First-principles data

the baddeleyite-type TiO<sub>2</sub>(001) surface (slab thickness = 7.4 Å) was studied in LDA+U (remark: doubtful: the cells may differ in a second way, such as a distortion that only some of them made, so their differences needn't come from the stated change), where its electron affinity equals 4.62 eV. Measurements on TiO2 (phase not stated) find an electron affinity of 4.2 eV (approximate, solar cell photoanode).
Within rev-vdW-DF2, a two-dimensional (2D) nanosheet of gray As [R-3m, #166] (1-layer) (remark: doubtful) is found to have a cleavage energy of 0.47 J/m².
Within GGA-PBE, LiGaSeS [Cm] is found to have an energy of formation of -0.86 eV per atom.
SnSi<sub>9</sub>Ge<sub>2</sub> [Fmm2, #42] was studied in r²SCAN, where its volume equals 22.8 Å³ per atom.
the face-centered cubic Au(001) surface (slab thickness = 16.3 Å) was studied in revPBE (remark: doubtful: it includes the strain energy of another functional's geometry), where its surface energy equals 0.59 J/m². Measurements on Au (fcc, Fm-3m) find a mean surface energy of 1.4 J/m² (solid surface tension).
Within SevenNet-l3i5+D3(BJ) (machine-learned potential), KNaSe [F-43m, #216] is found to have a shear modulus (Hill average) of 5.77 GPa, a Young's modulus (Hill average) of 15.90 GPa and an energy of mixing from K2Se and Na2Se in the Fm-3m structure of 58.76 meV/atom.
Within GGA-PBE, fcc Ir [Fm-3m, #225] is found to have a volume of 14.5 Å³ per atom. As measured, it has a volume of 14.15 Å³/atom (diffraction).
Within GGA-PBE, MoCrC2 [P-3m1] is found to have a density of states within about 0.4 eV of the Fermi level of 0.463 states/eV per atom.
Ni<sub>2</sub>Cu<sub>5</sub> [C2/m, #12] was studied in GGA-PBEsol, where its energy of formation equals 0.01 eV per atom.
A neutral H interstitial in ZrTaNb2N4 [P-6m2] (32-atom cell, from the pure elements) was studied in MACE-MPA-0 (machine-learned potential), where its defect formation energy equals 1.03 eV.
Within GGA-PBE, the wurtzite GaN(10-10) surface [P6<sub>3</sub>mc, #186] (slab thickness = 11.0 Å) (remark: doubtful: it includes the strain energy of another functional's geometry) is found to have a surface energy of 1.64 J/m².
the chalcopyrite CuGaSe<sub>2</sub>(110) surface (slab thickness = 4.0 Å) was studied in PET-OMat-S (machine-learned potential), where its surface energy equals 0.27 J/m².
Within LAK, ReWMoO9 [P2/m] is found to have a density of states within about 0.4 eV of the Fermi level of 0.136 states/eV per atom.
Within LDA, B<sub>N</sub> (site 2 of 4) in Nb<sub>3</sub>V<sub>2</sub>CN<sub>4</sub> [Amm2, #38] (25% B doping) is found to have a density of states within about 0.4 eV of the Fermi level of 0.557 states/eV per atom.
A neutral Si vacancy (site 2 of 2) in GeSi5N8 [I-4] (56-atom cell) was studied in GGA-PBE, where its calculated widest gap near the Fermi level equals 2.961 eV and its calculated gap between filled and empty levels equals 0.500 eV.
Within GGA-PBE, W<sub>3</sub>MoS<sub>6</sub>Te<sub>2</sub> [Pm, #6] is found to have a hole mass (harmonic mean over directions) of 0.883 m_e.
Within GGA-PBEsol, a thin (110)-oriented layer of TiZn (roughly 9 Å in thickness, outermost Zn sites occupied by Pd) is found to have a work function of 4.25 eV.
Mg substituting for Y (site 2 of 2) in cubic Y2O3 [Ia-3] (1 in 16) was studied in r²SCAN, where its net spin moment of the cell equals 0.997 μB and its largest spin moment on one atom equals 0.066 μB.
Within GGA-PBE, the Zn<sub>3</sub>Ge(100) surface [I4/mmm, #139] (slab thickness = 4.0 Å) is found to have a mean distance to the nearest neighbour of 2.766 Å, a distance between the film's outermost nuclei of 2.116 Å and a shortest distance between two atoms of 2.753 Å.
Within PBE+D3(BJ), P<sub>S</sub> (site 7 of 7) in Mo<sub>2</sub>Ta<sub>2</sub>S<sub>7</sub>Se [P3m1, #156] (on 1 of 21 sublattice sites) is found to have a density of states within about 0.4 eV of the Fermi level of 0.350 states/eV per atom.
Neutral V<sub>N</sub> (site 2 of 4) in α-Ge<sub>3</sub>N<sub>4</sub> (28-atom cell, N-rich growth conditions) was studied in r²SCAN, where its defect formation energy equals 3.29 eV.
A two-dimensional (2D) nanosheet of HfSSe [Cm, #8] (1-layer) was studied in PBE+D3(BJ), where its ionization potential equals 5.72 eV.
Within r²SCAN, neutral V<sub>As</sub> (next to 4 In) in In<sub>2</sub>AlAs<sub>3</sub> [I-4m2, #119] (simulation box of 30 atoms) (remark: doubtful: the moment doesn't fit the electron count, so bands are partly filled on this k-mesh) is found to have a calculated gap between filled and empty levels of 0.000 eV.
Within HSE06@PBE, a thin (001)-oriented layer of SrTe (thickness ≈ 13 Å) is found to have an ionization potential of 5.00 eV.